First-principles data

zircon gadolinium orthovanadate, Si on the O site, 12.5% Si doping
functional: PBEsol
remark: doubtful: the cells may differ in a second way, such as a distortion that only some of them made, so their differences needn't come from the stated change
average nearest-neighbor distance at the doped site: 1.747 angstrom

PdSnS<sub>4</sub> in P2/m, #10
functional: HSE06+D3
atomic volume: 20.8 Å³ per atom

Yb<sub>9</sub>Si<sub>13</sub>Ge<sub>2</sub> in R3, #146, distant pair
functional: r2SCAN+SOC
remark: doubtful
near-Fermi-level density of states (DOS, window half-width ≈ 0.4 eV): 3.483 states/eV per atom

Mo<sub>2</sub>NiAl<sub>9</sub> in P1, #1, neutral antisite Mo on the Al sublattice (site 5 of 5), 36-atom supercell
functional: PBEsol
near-Fermi-level density of states (DOS, window half-width ≈ 0.4 eV): 0.494 states/eV per atom

Mo3Al8 in C2/m, Cd substituting for Al (site 2 of 4), 1 in 24
functional: r2SCAN
energy of substitution: 1.59 eV

Mo<sub>3</sub>Ru<sub>2</sub>Ni (11-20) surface in P-6m2, #187, 4.1 Å thick film
functional: HSE06
WF: 4.01 eV

BaAlSiH in P3m1, #156
functional: HSE06
lattice parameter a: 4.306 angstrom
cell parameter along the c axis: 5.215 angstrom
density ρ: 3.835 g/cc
nearest-neighbor distance averaged over all atoms: 2.140 angstrom
average bond length from Ba to its 3 closest atoms: 2.575 angstrom
expt.: a = 4.309 Å (powder)

cobalt monogermanide (100) surface in Pnma, #62, 10.7 Å thick film
functional: PBEsol
WF: 4.75 eV

L12 TiPd<sub>3</sub> in Pm-3m, #221, Ag on the Pd site, substituted fraction x = 1/24
functional: r2SCAN
remark: doubtful
near-Fermi-level density of states (DOS, window half-width ≈ 0.4 eV): 1.029 states/eV per atom

Sc<sub>2</sub>BiO in P4/nmm, #129, neutral O vacancy, 32-atom supercell
functional: LDA
near-Fermi-level density of states (DOS, window half-width ≈ 0.4 eV): 0.496 states/eV per atom

Cs<sub>4</sub>Au<sub>2</sub>AsP in Amm2, #38
functional: TASK
average electron effective mass: 0.44 mₑ

HfTaAu in P4/nmm, #129
functional: r2SCAN
near-Fermi-level density of states (DOS, window half-width ≈ 0.2 eV): 0.747 states/eV per atom

TlCdBr<sub>3</sub> in Pnma, #62
functional: r2SCAN
formation energy: -1.16 eV per atom

ordered Hf<sub>0.5</sub>Ti<sub>0.5</sub>Se<sub>2</sub> in Pc, #7
functional: PBEsol
remark: doubtful: the gap is so narrow that the bands may be inverted
reciprocal of the direction-averaged inverse hole effective mass: 0.341 mₑ

GeCu<sub>2</sub>O<sub>4</sub> in C2/c, #15, Pb on the Ge site, substituted fraction x = 1/4
functional: AM05
total spin magnetic moment of the cell: 0.001 Bohr magnetons
maximum local spin moment: 0.024 Bohr magnetons

EuTa<sub>2</sub>O<sub>6</sub> in P4/mmm, #123, neutral O vacancy (6-fold site), 36-atom supercell, referenced to the pure elements
functional: MACE-MPA-0 (machine-learned potential)
ΔE<sub>f</sub>: 5.39 eV

WIrRh in P2<sub>1</sub>/m, #11
functional: r2SCAN+SOC
near-Fermi-level density of states (DOS, window half-width ≈ 0.2 eV): 0.619 states/eV per atom

TiNb<sub>2</sub>Cu (110) surface in P4mm, #99, 4.6 Å thick film
functional: r2SCAN+rVV10
near-Fermi-level density of states (DOS, window half-width ≈ 0.2 eV): 1.028 states/eV per atom

SnPtGe (110) surface in F-43m, #216, 11.0 Å thick film
functional: r2SCAN
WF: 4.67 eV

TaNb<sub>2</sub>W<sub>2</sub>Si<sub>10</sub> in Fmmm, #69
functional: rMGGAC
near-Fermi-level density of states (DOS, window half-width ≈ 0.4 eV): 0.209 states/eV per atom

Hf2ZrCo2Si3 in Cmcm, neutral Si vacancy (next to 3 Co, 4 Hf, 1 Si and 1 Zr), 48-atom cell
functional: r2SCAN+SOC
near-Fermi-level density of states (DOS, window half-width ≈ 0.4 eV): 0.699 states/eV per atom

ordered W<sub>0.5</sub>Mo<sub>0.5</sub>O<sub>2</sub> in P-6m2, #187, neutral Mo vacancy, +2% biaxial strain in the (0001) plane, 24-atom supercell
functional: r2SCAN
calculated E<sub>LUMO</sub> − E<sub>HOMO</sub>: 0.000 eV

NbCrSi (10-10) surface in P-62m, #189, 5.7 Å thick film
functional: r2SCAN
remark: doubtful
surface energy per unit area: 2.64 J m⁻²

Co<sub>3</sub>PtPd<sub>2</sub> (100) surface in C2/m, #12, 10.9 Å thick film
functional: PBEsol+DMFT
maximum PM-phase persistent d-shell moment: 1.845 Bohr magnetons
largest equal-time local magnetic moment of any d shell: 1.964 Bohr magnetons

La<sub>5</sub>Ge<sub>2</sub>Te in Fmmm, #69, neutral Te vacancy, 32-atom supercell, referenced to the pure elements
functional: HSE06
remark: doubtful: it includes the strain energy of another functional's geometry
ΔE<sub>f</sub>: 4.09 eV

Ca<sub>8</sub>Y in I4/mmm, #139
functional: PBEsol
incompressibility: 20 GPa

Y2GaTe in Cmcm
functional: PBEsol
near-Fermi-level density of states (DOS, window half-width ≈ 0.2 eV): 0.661 states/eV per atom
modulus of rigidity (Hill average): 42.42 GPa
E<sub>VRH</sub>: 105.8 GPa
Poisson's ratio (Voigt–Reuss–Hill average): 0.247
longitudinal wave speed c<sub>L</sub> in a polycrystal: 4.545 km/s
shear sound speed (polycrystalline): 2.634 km/s

Sr<sub>2</sub>Rh<sub>3</sub>PdGe<sub>4</sub> in P-4m2, #115
functional: r2SCAN
near-Fermi-level density of states (DOS, window half-width ≈ 0.4 eV): 0.592 states/eV per atom

Zr<sub>2</sub>VTe<sub>6</sub> in C2/m, #12, 2D form, 1 ML
functional: r2SCAN+rVV10
remark: doubtful: it includes the strain energy of another functional's geometry
formation energy: -0.74 eV per atom

(100) Pt6IrFe surface in I4/mmm, #139, 7.7-Å-thick slab
functional: HSE06
remark: doubtful: it includes the strain energy of another functional's geometry
surface energy per unit area: 2.32 J m⁻²

CaY<sub>2</sub>InN in P4/mmm, #123, Hf on the Ca site, 25% Hf doping
functional: r2SCAN
lattice parameter a: 4.807 angstrom
cell parameter along the c axis: 4.765 angstrom
average distance from the dopant site to its 2 nearest neighbors: 2.189 angstrom
change in average atomic volume: -2.492 %

La<sub>2</sub>AuAl<sub>7</sub> in P4mm, #99, Si on the Al site (site 2 of 5), substituted fraction x = 1/28
functional: r2SCAN+SOC
remark: doubtful: it includes the strain energy of another functional's geometry
energy of substitution: 0.13 eV